Simulation summary

ordered Cd0.5Zn0.5S0.75Te0.25 (R3m, rhombohedral), (0001)-plane biaxial strain: -2% by r2SCAN → lowest optical phonon at the zone centre (negative if imaginary) 20.78 cm⁻¹
YSc2AlN4 (R-3m, rhombohedral) by r2SCAN → lowest optical phonon at the zone centre (negative if imaginary) 136.4 cm⁻¹
NiBi2 (C2/m, monoclinic) by PBEsol → lowest optical phonon at the zone centre (negative if imaginary) 58.12 cm⁻¹
Ge2TeSe4S2 (C2, monoclinic), -3% uniaxial deformation along [010] by r2SCAN+rVV10 → lowest optical phonon at the zone centre (negative if imaginary) 63.16 cm⁻¹
ScCo2Al (Fm-3m, cubic) by PBEsol → lowest optical phonon at the zone centre (negative if imaginary) 224.8 cm⁻¹
La2Ba2S3OCl2 (Pm, monoclinic) by r2SCAN → lowest optical phonon at the zone centre (negative if imaginary) -92.40 cm⁻¹, mean electronic relative permittivity 3.715, long-wavelength refractive index (mean over directions) 1.927
zinc-blende BeSe (F-43m), +1% biaxial strain in the (001) plane by r2SCAN → lowest optical phonon at the zone centre (negative if imaginary) 486.6 cm⁻¹, mean electronic relative permittivity 5.558, long-wavelength refractive index (mean over directions) 2.357, birefringence (extraordinary less ordinary index) -0.014 [measured: unstrained BeSe (F-43m): electronic permittivity = 6.1]
BeMgCd2Te4 (P-42m, tetragonal), (001)-plane biaxial strain: -0.8% by r2SCAN → lowest optical phonon at the zone centre (negative if imaginary) 38.55 cm⁻¹, mean electronic relative permittivity 6.709, long-wavelength refractive index (mean over directions) 2.590, birefringence (extraordinary less ordinary index) 0.041
Ga3BN2P2 (P-4m2, tetragonal) by PBEsol → lowest optical phonon at the zone centre (negative if imaginary) 114.6 cm⁻¹
ordered Sc3Ag2Al0.5In0.5 (I4/mmm, tetragonal) by r2SCAN → lowest optical phonon at the zone centre (negative if imaginary) 46.00 cm⁻¹
Cd2Sn2As2BiSb (C2, monoclinic), -1.2% uniaxial deformation along [100] by r2SCAN → lowest optical phonon at the zone centre (negative if imaginary) 33.32 cm⁻¹
Sc3CuAl2 (P4/mmm, tetragonal) by HSE06 → lowest optical phonon at the zone centre (negative if imaginary) 99.20 cm⁻¹
Zr3VC2N2 (R-3m, rhombohedral) by PBEsol (remark: not the ground state; doubtful) → lowest optical phonon at the zone centre (negative if imaginary) 131.0 cm⁻¹
V8Au (I4/mmm), +2% biaxial strain in the (001) plane, other dimensions held by PBEsol → lowest optical phonon at the zone centre (negative if imaginary) 105.2 cm⁻¹
Cr3Si-type trimolybdenum silicide by HSE06 → lowest optical phonon at the zone centre (negative if imaginary) 148.3 cm⁻¹
AgInCl4 (I-4, tetragonal), at 1.5 GPa by HSE06 → lowest optical phonon at the zone centre (negative if imaginary) 32.95 cm⁻¹